Compound & Space group & Case & experimental value & Functional & Remark & Result \\
\hline
InSbSSe2 & - & atomically thin sheet & - & GGA-PBEsol & - & computed largest energy gap near the Fermi level 0.742 eV; computed energy of the lowest unoccupied state relative to the highest occupied state 0.742 eV \\
MgCd2ZnS4 & R3m & neutral S vacancy (next to 3 Mg and 1 Zn), 32-atom cell & - & HSE & - & computed largest energy gap near the Fermi level 2.048 eV; computed energy of the lowest unoccupied state relative to the highest occupied state 2.048 eV \\
Cd2HgSeTe2 & Cm & - & - & HSE & - & computed largest energy gap near the Fermi level 0.830 eV; computed energy of the lowest unoccupied state relative to the highest occupied state 0.830 eV \\
Ga4SeS3 & C2/m & - & - & HSE06+D3(BJ) & - & computed largest energy gap near the Fermi level 2.317 eV; computed energy of the lowest unoccupied state relative to the highest occupied state 2.317 eV \\
LaAs5 & P21/m & - & - & N12-SX & - & computed largest energy gap near the Fermi level 0.226 eV; computed energy of the lowest unoccupied state relative to the highest occupied state 0.226 eV \\
chalcopyrite silver indium sulfide & - & - & band gap 1.87 eV (300 K) & B1WC & - & computed largest energy gap near the Fermi level 1.297 eV; computed energy of the lowest unoccupied state relative to the highest occupied state 1.297 eV \\
monoclinic lanthanum tantalate & P2_1/c & point defect Sc_{Ta}, 1 in 4 & - & HSE & - & computed largest energy gap near the Fermi level 2.926 eV; computed energy of the lowest unoccupied state relative to the highest occupied state 1.935 eV; total magnetization of the cell 2 μB; highest spin magnetic moment among all atomic sites 0.795 μB \\
In5Al3N8 & Pm & neutral point defect In_{Al} (site 2 of 2), 32-atom cell & - & HSE & - & computed largest energy gap near the Fermi level 1.829 eV; computed energy of the lowest unoccupied state relative to the highest occupied state 1.829 eV \\
Sc2Bi3SbTe9 & Cm & point defect Zr_{Bi} (site 1 of 3), 11.1% Zr & - & HSE06+D3(BJ) & doubtful & computed largest energy gap near the Fermi level 0.848 eV \\
sulfur trioxide (SO3) & P2_1/c & point defect Sb_{S}, 1 in 8 & - & HSE06+D3(BJ) & doubtful & computed largest energy gap near the Fermi level 2.195 eV \\
Ag2CuVTe4 & P-42m & neutral point defect Cu_{Ag}, 32-atom cell & - & r²SCAN & - & computed largest energy gap near the Fermi level 0.612 eV; computed energy of the lowest unoccupied state relative to the highest occupied state 0.612 eV \\
moganite (silica) & - & - & SiO2 (phase not stated): band gap 9.0 eV (300 K) & r²SCAN & - & computed largest energy gap near the Fermi level 6.589 eV; computed energy of the lowest unoccupied state relative to the highest occupied state 6.589 eV \\
Cd4S3Se & P-4m2 & neutral point defect Vac_{Se}, 32-atom cell & - & GW (G0W0@r2SCAN) & - & computed largest energy gap near the Fermi level 2.110 eV; computed energy of the lowest unoccupied state relative to the highest occupied state 2.110 eV \\
potassium tetrachloroaurate (KAuCl4) & P2_1/c & neutral point defect Vac_{Au} (site 2 of 2), 24-atom cell & - & HSE06@PBE & - & computed largest energy gap near the Fermi level 1.697 eV; computed energy of the lowest unoccupied state relative to the highest occupied state 1.048 eV; total magnetization of the cell 0.999 μB; highest spin magnetic moment among all atomic sites 0.347 μB \\
Ba2LaRuO6 & P-1 & point defect Br_{O} (site 3 of 3), 1 in 18 & - & r²SCAN & not the ground state & computed largest energy gap near the Fermi level 0.768 eV; computed energy of the lowest unoccupied state relative to the highest occupied state 0.092 eV \\
chalcopyrite ZnSiAs2 & I-42d & In substituting for Si, 1 in 8 & undoped ZnSiAs2 (chalcopyrite, I-42d): band gap 1.7 eV (298 K) & HSE & - & computed largest energy gap near the Fermi level 1.665 eV; computed energy of the lowest unoccupied state relative to the highest occupied state 0.000 eV \\
SnC2O4 & C2/c & P substituting for C, 1 in 12 & - & r²SCAN & - & computed largest energy gap near the Fermi level 0.990 eV; computed energy of the lowest unoccupied state relative to the highest occupied state 0.907 eV \\
SnGe7Se8 & Pm & point defect In_{Ge} (site 5 of 7), 1 in 14 & - & rVV10 & - & computed largest energy gap near the Fermi level 0.621 eV; computed energy of the lowest unoccupied state relative to the highest occupied state 0.000 eV \\
CaZrSi2O7 & C2 & point defect Sb_{Si}, 1 in 6 & - & N12-SX & - & computed largest energy gap near the Fermi level 2.399 eV; computed energy of the lowest unoccupied state relative to the highest occupied state 1.896 eV; total magnetization of the cell 1 μB; highest spin magnetic moment among all atomic sites 0.366 μB \\
MgZn3STe3 & Amm2 & - & - & HISS & - & computed largest energy gap near the Fermi level 1.750 eV; computed energy of the lowest unoccupied state relative to the highest occupied state 1.750 eV \\
Na2MnNiO4 & P2/m & neutral point defect Vac_{Mn}, 32-atom cell & - & HSE03 & - & computed largest energy gap near the Fermi level 1.563 eV; computed energy of the lowest unoccupied state relative to the highest occupied state 1.563 eV; total magnetization of the cell 13 μB; highest spin magnetic moment among all atomic sites 2.998 μB \\
Hg4S3Se & P3m1 & neutral point defect Vac_{S} (site 1 of 6), 48-atom cell & - & HISS & - & computed largest energy gap near the Fermi level 0.862 eV; computed energy of the lowest unoccupied state relative to the highest occupied state 0.862 eV \\
orthorhombic SiSe2 & Ibam & Ru substituting for Si, 1 in 12 & undoped SiSe2 (phase not stated): band gap 2.4 eV & HSE06+D3(BJ) & - & computed largest energy gap near the Fermi level 1.464 eV; computed energy of the lowest unoccupied state relative to the highest occupied state 1.464 eV; total magnetization of the cell 2 μB; highest spin magnetic moment among all atomic sites 1.196 μB \\
alpha-vanadium pentoxide & Pmmn & point defect Ge_{V}, 1 in 8 & undoped V2O5 (Pmmn): band gap 2.1 eV & TPSSh & - & computed largest energy gap near the Fermi level 2.268 eV; computed energy of the lowest unoccupied state relative to the highest occupied state 2.268 eV; total magnetization of the cell 1 μB; highest spin magnetic moment among all atomic sites 0.728 μB \\
epsilon-InSe & P-6m2 & Na substituting for Se (site 2 of 2), 1 in 16 & undoped InSe (P-6m2): band gap 1.31 eV (4 K, near-band-edge photoluminescence peak) & DD-RSH-CAM & doubtful & computed largest energy gap near the Fermi level 0.548 eV; total magnetization of the cell 0.500 μB; highest spin magnetic moment among all atomic sites 0.047 μB \\
CsZn4P3 & P4/mmm & - & - & evGW0@r2SCAN & - & computed largest energy gap near the Fermi level 0.965 eV; computed energy of the lowest unoccupied state relative to the highest occupied state 0.965 eV \\
Cd5ZnTe6 & R3 & - & - & GGA-PBEsol & - & computed largest energy gap near the Fermi level 0.730 eV; computed energy of the lowest unoccupied state relative to the highest occupied state 0.730 eV \\
GaAlS3 & R32 & neutral point defect Vac_{Ga}, 40-atom cell & - & HSE & - & computed largest energy gap near the Fermi level 2.223 eV; computed energy of the lowest unoccupied state relative to the highest occupied state 0.000 eV \\
α-PbO2-type manganese(II) fluoride & - & - & MnF2 (rutile, P42/mnm): band gap 9.0 eV & r²SCAN & - & computed largest energy gap near the Fermi level 3.028 eV; computed energy of the lowest unoccupied state relative to the highest occupied state 3.028 eV \\
WMoS3Se & P-3m1 & point defect As_{Se}, 1 in 6 & - & HSE12s & doubtful & computed largest energy gap near the Fermi level 0.999 eV; total magnetization of the cell 0.500 μB; highest spin magnetic moment among all atomic sites 0.147 μB \\
orthorhombic tungsten trioxide & Pbcn & point defect Ti_{W}, 1 in 8 & undoped WO3 (monoclinic): band gap 2.6 eV (approximate value) & HSE & doubtful: the moment doesn't fit the electron count, so bands are partly filled on this k-mesh & computed largest energy gap near the Fermi level 1.362 eV; computed energy of the lowest unoccupied state relative to the highest occupied state 0.000 eV; total magnetization of the cell 1 μB; highest spin magnetic moment among all atomic sites 0.409 μB \\
K2P2O5F2 & C2/c & point defect Sb_{P}, 1 in 8 & - & GGA-PBEsol & - & computed largest energy gap near the Fermi level 3.095 eV; computed energy of the lowest unoccupied state relative to the highest occupied state 3.095 eV \\